Calculated properties

We ran PET-OMat-S+D3(BJ) (machine-learned potential) on InGaAlN<sub>3</sub> (space group No. 8) and found that its lowest optical-branch frequency at the BZ center (negative for an imaginary mode) is 96.50 cm^-1. When CdSnO3 (space group R32) (+1.5% biaxial strain in the (11-20) plane) is calculated with PBE0@PBE, the calculated lowest direct bandgap is 2.584 eV. In experiments on unstrained CdSnO3 (Pnma), the optical gap is 3.0 eV (at an unstated temperature). We ran PBE on Mg<sub>4</sub>GeSiO<sub>8</sub> (space group No. 216) and found that its cell volume per atom is 10.2 A^3/atom. We ran PBEsol on D0a NbNi<sub>3</sub> ((001)-plane biaxial strain: +0.75%) and found that its density of electronic states g(E) within roughly 0.2 eV on either side of the Fermi level is 0.654 states/eV per atom, its strain energy is 1.454 meV/atom and its direction-averaged in-plane stress σ<sub>ip</sub> (positive for tension) is 2.828 GPa.